Crystal & Space group & Case & Theory & Remark & Result & expt. \\
\hline
trigonal SnCd5S5Se & P3m1, trigonal & - & PBEsol & - & enthalpy of formation -0.5 eV atom⁻¹ & - \\
C2H12Ga2N2 & P21/c & - & r²SCAN+D3(BJ) & - & volume 9 Å³ per atom & - \\
WMo2S2Se2Te2 & P3m1 & - & rVV10 & - & volume 22 Å³ per atom & - \\
monoclinic Sn3Zn3Se5Te & C2/m, monoclinic & - & PET-OMAD-S (machine-learned potential) & - & volume 23 Å³ per atom & - \\
tetragonal ordered Hf0.5Ti1.5N & P4mm, tetragonal & - & rSCAN & doubtful: it includes the strain energy of another functional's geometry & enthalpy of formation -1.4 eV atom⁻¹ & - \\
1T-HfSe2 & P-3m1 & +1.12% shear strain between [11-20] and [1-100] & GW (G₀W₀@HSE06) & - & calculated direct band gap 2.522 eV & unstrained HfSe2 (1T, P-3m1): smallest direct gap 2.02 eV (reflectivity) \\
tetragonal CaGeAs2 & I-42d, tetragonal & - & MACE-MPA-0 (machine-learned potential) & without LO-TO splitting & highest-frequency Γ mode without LO–TO splitting 266 cm-1 & - \\
rhombohedral InSc2N & R-3m, rhombohedral & - & r2SCAN & - & lattice parameter a 3.274 Å; c-axis length 22.23 Å; ρ 5.279 g cm⁻³; average distance from each atom to its closest neighbor 2.465 Å; minimum distance from In to its nearest neighbors 3.134 Å; maximum distance from In to its first-shell neighbors 3.274 Å & - \\
FeCo2Pt4Ni & P2/m & - & PBEsol & - & calculated bandgap 0.0 eV & - \\
monoclinic Al3Se2S & C2/c, monoclinic & - & PBEsol & - & enthalpy of formation -0.5 eV atom⁻¹ & - \\
TaNbI6Br2 & C2 & +1.5% uniaxial strain along [010], other dimensions held & rVV10 & doubtful & directionally averaged hole effective mass (harmonic mean) 0.823 m_e & - \\
cubic WC & Fm-3m, cubic & - & SCAN & - & DOS within ~0.2 eV of EF 0.515 states/eV per atom; average electron speed at the Fermi level 7.691 10⁵ m/s; energy per atom referenced to the WC-type structure 529.6 meV per atom & - \\